Computed values

At the DFT-r2SCAN level, KCuS (space group P4/nmm, tetragonal) shows a density of 3.67 g/cc and a cohesion energy of 3.31 eV atom⁻¹. At the DFT-PBE level, Rb2Gd2Ti3O10 (space group I4/mmm, tetragonal) shows a density of 5.63 g/cc, an energy above the convex hull of competing phases of 89 meV per atom and a cohesion energy of 6.21 eV atom⁻¹. At the r2SCAN+U level, Ca3Fe2O5Cl2 (space group Imm2, orthorhombic) shows a density of 3.65 g/cc and an energy above the convex hull of competing phases of 18 meV per atom. According to the Bethe-Salpeter equation (on r2SCAN's bands), CsAlI4 (space group I-4, tetragonal) (gap: HSE06) has an E_b^BSE (lowest singlet exciton) of 1.335 eV, an energy of the first bright exciton relative to the lowest singlet exciton of 335 meV, a total oscillator strength of the lowest bright exciton of 0.46 per nm³, a lowest bright exciton oscillator strength for optimally polarised light of 1.4 per nm³ and an exciton singlet–triplet splitting of 281.6 meV. According to DFT-PBE, diamond cubic Si (space group Fd-3m, cubic) has a modulus of rigidity of 62 GPa and a modulus of elasticity in tension of 151 GPa. In the lab, it shows a shear modulus of 65.97 GPa (298 K) and a Young's modulus of 160 GPa (roughly). At the DFT-r2SCAN level, TiMoCrB6 (space group R3m, rhombohedral) (spin polarization neglected) shows a compression modulus of 287 GPa. According to DFT-r2SCAN, FeGa3 (space group P42/mnm, tetragonal) has a volume per atom of 15.5 Å3/atom. In the lab, FeGa3 (P42/mnm) shows a volume of 16.12 Å³/atom (diffraction). According to HSEsol, RbLaHf2O6 (space group R3) has a formation enthalpy of -3.39 eV atom⁻¹. At the r2SCAN+U level, RaBaFeWO6 (space group Cccm, orthorhombic) shows a maximum local magnetic moment of 3.46 μ_B, a saturation magnetisation μ_0M_s of 0.00 T and a lowest energy among non-FM spin configurations, referenced to FM of -5.1 meV per magnetic atom. According to r2SCAN+rVV10, SrZnBi2 (space group I4/mmm, tetragonal) has a volume per atom of 29.3 Å3/atom. According to r2SCAN+rVV10, Cs3FeO3 (space group P63/m, hexagonal) has a magnetic moment per atom of 0.71 μB/atom. At the DFT-r2SCAN level, Li2PdO2 (space group P-4m2, tetragonal) shows a volume per atom of 9.8 Å3/atom. Measurements on Li2PdO2 (Immm) find a volume of 10.41 Å³/atom (diffraction). According to DFT-PBEsol, ScBeGe (space group I41md, tetragonal) (compare: elements) has a volume V from the PBE functional revised for solids (PBEsol) of 15.29 Å3/atom and a formation energy calculated with the PBEsol functional of -0.626 eV atom⁻¹. According to DFT-r2SCAN, Cu4NiGe2S7 (space group C2, monoclinic) has a density of 4.49 g/cc, an energy above the convex hull of competing phases of 8 meV per atom, a cohesion energy of 3.90 eV atom⁻¹ and a density of states at the Fermi level of 0.05 per eV per atom. In experiments on Cu4NiGe2S7 (C2), the density is 4.44 g/cm³ (monoclinic, calculated from X-ray cell). At the DFT-r2SCAN level, Li2Sb (space group P-62c, hexagonal) shows a volume per atom of 19.8 Å3/atom. When Li2Sb (P-62c) is measured, the volume is 19.83 Å³/atom (diffraction). At the DFT-HSE06 level, SrCu2S2 (space group P-3m1) shows a magnetic moment per atom of 0.00 μB/atom. According to DFT-HSE06, Na4PdPtO4 (space group Pmmm, orthorhombic) has a calculated minimum direct energy gap of 3.20 eV. According to DFT-HSE06, AgAsF6 (space group R-3) has a calculated minimum direct energy gap of 4.49 eV. At the r2SCAN+U level, KMnAlO4 (space group P2/m, monoclinic) shows a volume per atom of 12.6 Å3/atom. According to DFT-r2SCAN, YZrPt2 (space group Pmn21, orthorhombic) has a magnetic moment per atom of 0.00 μB/atom. According to r2SCAN+rVV10, NiFe2TiO6 (space group R-3) has a volume per atom of 9.9 Å3/atom. At the diffusion Monte Carlo on cohesion (with LDA's fixed nodes) level, monoclinic As2Se3 (space group P21/c, monoclinic) shows an E_coh (DMC) of 2.80 eV atom⁻¹. Experimentally, As2Se3 (phase not stated) has a cohesive energy of 2.93 eV per atom (heats of formation). According to DFT-r2SCAN, LaCdSi (space group P-6m2, hexagonal) has a formation enthalpy of -0.56 eV atom⁻¹. At the DFT-r2SCAN level, BiPa4Te3 (space group Im-3m, cubic) (spin polarization neglected) shows a volume per atom of 26.3 Å3/atom. At the DFT-r2SCAN level, Sr2NiFeO6 (space group Fm-3m, cubic) shows a density of 5.85 g/cc, an energy above the convex hull of competing phases of 68 meV per atom, a cohesion energy of 5.04 eV atom⁻¹ and a density of states at the Fermi level of 0.33 per eV per atom. According to DFT-r2SCAN, NaCa2Fe3O9 (space group P-3c1, trigonal) (remark: the magnetic order is undecided) has a magnetic moment per atom of 0.73 μB/atom. At the DFT-PBEsol level, Pr2Fe3Co6Si9 (space group I4/mmm) (remark: 4f levels left out) shows a calculated band-gap energy of 0.00 eV. According to DFT-r2SCAN, CsK(SCN)2 (space group P1, triclinic) has a density of 2.42 g/cc, an energy above the convex hull of competing phases of 56 meV per atom and a cohesion energy of 4.54 eV atom⁻¹. According to r2SCAN+rVV10, Mn3P2 (space group P42/mcm, tetragonal) has a maximum local magnetic moment of 3.78 μ_B, a saturation magnetisation μ_0M_s of 0.00 T and a lowest energy among non-FM spin configurations, referenced to FM of -260 meV per magnetic atom. At the DFT-r2SCAN level, Cu2GaAlS4 (space group I-4, tetragonal) shows a density of 3.96 g/cc, an energy above the convex hull of competing phases of 1 meV per atom and a cohesion energy of 4.10 eV atom⁻¹. According to DFT-r2SCAN, Zr2Ti2MoCu (space group P4/nmm, tetragonal) has a formation enthalpy of -0.07 eV atom⁻¹. At the DFT-r2SCAN level, LuMnAl (space group P4/nmm, tetragonal) shows a volume per atom of 20.3 Å3/atom.